{"compound": "FeB-type HfSi", "expt.": "formation enthalpy -142 kJ/mol (298 K)", "method": "r2SCAN", "ΔHf [eV/atom]": -0.9}
{"compound": "(01-12)-oriented Co2PtAl3 surface", "space_group": "P-3m1, No. 164", "method": "r2SCAN", "E_vac − EF [eV]": 4.8}
{"compound": "CaZr2O2N2", "space_group": "Cmc21, No. 36", "method": "rev-vdW-DF2", "volumetric mass density [g/cm³]": 5.24}
{"compound": "AlN", "space_group": "I-43d, No. 220", "expt.": "AlN (P63mc): density 3.255 g/cm³, cohesive energy 5.79 eV per atom", "method": "r2SCAN", "volumetric mass density [g/cm³]": 3.34, "energy above the convex hull of competing phases [meV atom⁻¹]": 416, "atomization energy per atom [eV/atom]": 5.41}
{"compound": "RuRh3Be16Al4", "space_group": "P3m1, No. 156", "method": "r2SCAN", "ΔHf [eV/atom]": -0.5}
{"compound": "AlSiP", "space_group": "Pmn21, No. 31", "method": "r2SCAN+rVV10", "bulk modulus K [GPa]": 92}
{"compound": "Tl2CaTe2", "space_group": "R-3m, No. 166", "system": "temperature: 300", "method": "r2SCAN+rVV10", "max. principal κL (300 K, BTE, r2SCAN) [W/(m·K)]": 1.18, "average LTC at 300 K excluding isotope scattering, from r2SCAN Boltzmann transport calculations [W/(m·K)]": 1.16, "proportion of heat-carrying phonon scattering due to four-phonon interactions in an r2SCAN BTE calculation at 300 K [%]": 15.0, "phonon mean free path at which the normalized cumulative κL reaches 0.5 (BTE with r2SCAN, T = 300 K) [nm]": 10.2, "phononic thermal conductivity κph parallel to the crystallographic a axis at 300 K from the BTE at the r2SCAN level [W/(m·K)]": 1.18, "lattice contribution to the thermal conductivity along b at 300 K (Boltzmann transport, r2SCAN meta-GGA) [W/(m·K)]": 1.18}
{"compound": "TiTaRe2", "space_group": "Fm-3m", "system": "(221) surface", "method": "r2SCAN", "E_vac − EF [eV]": 4.2}
{"compound": "Zn4H2SCl4", "space_group": "I-4", "system": "temperature: 300", "method": "Boltzmann equation in the hybrid HSE06", "average lattice thermal conductivity at 300 K (HSE06) [W/(m·K)]": 0.64, "HSE06-BTE phonon thermal conductivity at 300 K, minimised over all directions [W/(m·K)]": 0.40, "max/min LTC anisotropy at 300 K (DFT-HSE06 + BTE)": 1.95, "average phonon linewidth-to-frequency ratio at 300 K from the Boltzmann transport equation with HSE06 [%]": 6.73, "wave-like tunneling fraction of κL at 300 K from the Boltzmann transport equation with HSE06 [%]": 28.21}
{"compound": "NaYSnS4", "space_group": "P2/c, No. 13", "method": "HSEsol, of the electrons alone, at long wavelengths", "optical birefringence": 0.493, "optical refractive index": 2.213}
{"compound": "rutile MgF2", "space_group": "P42/mnm", "expt.": "band gap 12.4 eV (reflectance)", "method": "HSE06", "calculated band gap [eV]": 9.5}
{"compound": "Li2Mn3Co3NiGe3", "space_group": "Imm2, No. 44", "method": "r2SCAN", "largest atom-resolved magnetic moment [μB]": 3.44, "Js [T]": 1.04, "abs((N_↑ − N_↓)/(N_↑ + N_↓)) at EF [%]": 4, "energy of the lowest non-ferromagnetic order relative to the ferromagnetic state [meV per magnetic atom]": 13}